PBE+U predicts that triclinic Rb2LaV2O7 in P-1 has a cell volume per atom of 14.4 A^3/atom. r²SCAN gives monoclinic TiMo3N4 in P2/m a cell volume per atom of 9.9 A^3/atom. PBEsol gives hcp Hf in P63/mmc a cell volume per atom of 21.7 A^3/atom. Measurements on Hf (P63/mmc) find a volume of 22.38 Å³/atom (diffraction). MACE-MPA-0 (machine-learned potential) gives Ga5Al3N8 in Cm (+1.2% biaxial strain in the (001) plane) a cell volume per atom of 11.5 A^3/atom. PBE+D3(BJ) gives monoclinic BiSb5Te9 in Cm (under biaxial strain of +1.2% in the (001) plane) a cell volume per atom of 32.2 A^3/atom. PBE+D2 predicts that tetragonal MgCdTe2 in P-4m2 (uniaxially strained by +2.4% along [001]) has a cell volume per atom of 34.1 A^3/atom. PET-OMat-S (machine-learned potential) gives tetragonal CoSn3 in P42/mnm a cell volume per atom of 22.6 A^3/atom. PBE predicts that Sc2InGaO6 in P-3m1 (-0.75% uniaxial strain along [0001]) has a cell volume per atom of 12.6 A^3/atom. PBEsol gives Cd2SSe in R-3m a cell volume per atom of 21.0 A^3/atom. r2SCAN+rVV10 predicts that Li3As in P6/mmm has a cell volume per atom of 21.3 A^3/atom. In experiments on Li3As (P63/mmc), the volume is 16.27 Å³/atom (diffraction). PBEsol predicts that Cu2O in Pn-3m (+3% uniaxial strain along [111]) has a cell volume per atom of 12.6 A^3/atom. When unstrained Cu2O (Pn-3m) is measured, the volume is 12.96 Å³/atom (diffraction). vdW-DF gives cubic RuNi2Pb in Fm-3m a cell volume per atom of 15.3 A^3/atom.